Calculated properties

BEEF-vdW gives TaMnNi₂ (I4/mmm) (on the lattice of TaMnPt2) a magnetic moment per atom of 0.73 μ_B/atom.

HSE12s predicts that IrPt2Cu3 (Pmmm) has a calculated energy gap of 0.00 eV.

WC gives LaPtAuPb2 (P4/nmm) a density of electronic states g(E) within roughly 0.2 eV on either side of the Fermi level of 0.439 states/eV per atom.

DFT (r2SCAN) predicts that HfTi₃S₈ (C2/m) has a volume per atom of 19.8 A^3/atom.

AFQMC gives InAl₂As₂Sb (Cm) a cohesive energy of 3.510 eV atom⁻¹.

AM05 predicts that Zn₄SSeTe₂ (C2/m) has a volume per atom of 19.6 A^3/atom.

rev-vdW-DF2 gives Ga2O2ClBr (Pmm2) a calculated lowest direct band-gap energy E_dir of 2.572 eV.

MVS predicts that TaZrInAl (P4mm) (remark: doubtful) has a density of electronic states g(E) within roughly 0.2 eV on either side of the Fermi level of 0.529 states/eV per atom and a Fermi-surface average of vF of 4.179 10⁵ m/s.

DFT (PBEsol) gives Cd₂CuC₁₀N₄O₈H₁₄Cl₄ (P1̄) a volume per atom of 12.3 A^3/atom. In experiments on it, the volume is 12.39 Å³/atom (190 K, diffraction).

hybrid DFT (HSE06) predicts that Ru₄Cu₅Al₃ (P3m1) has a formation energy from the elements of -0.15 eV atom⁻¹.

MACE-MPA-0 (machine-learned potential) gives AlB₂ (P6/mmm) (remark: without LO-TO splitting) an ω_max(Γ) of 637 1/cm. As measured, AlB2 (P6/mmm) has a highest zone-centre phonon of 980 cm⁻¹ (hexagonal AlB2-type, Raman scattering).

vdW-DF2 gives InSbSeTe₂ (R3̄m) (R-3m order with 0% unlike pairs) (remark: doubtful) a density of electronic states g(E) within roughly 0.4 eV on either side of the Fermi level of 0.365 states/eV per atom.

hybrid DFT (HSE06) gives MgGa₂SSe₃ (P1) an a-axis lattice constant of 5.682 Å, a cell parameter along the b axis of 5.739 Å, a unit-cell edge length c of 6.661 Å, a crystallographic density Dx of 4.130 g/cm³, an average nearest-neighbour interatomic distance of 2.371 Å and a d_max from Ga to its first coordination shell of 2.421 Å.

DFT (PBEsol) predicts that Au₆In₅ (C2/m) (-4.5% uniaxial strain along [100]) has a volume per atom of 20.4 A^3/atom.

AM05 gives Ge₉Sn (I4̄) a density of electronic states g(E) within roughly 0.2 eV on either side of the Fermi level of 0.018 states/eV per atom.

DFT (PBEsol) predicts that InGaAlSb₃ (P1) (P1 order) (remark: doubtful: the cells may differ in a second way, such as a distortion that only some of them made, so their differences needn't come from the stated change) has an a-axis lattice constant of 7.679 Å and a cell parameter along the b axis of 7.966 Å.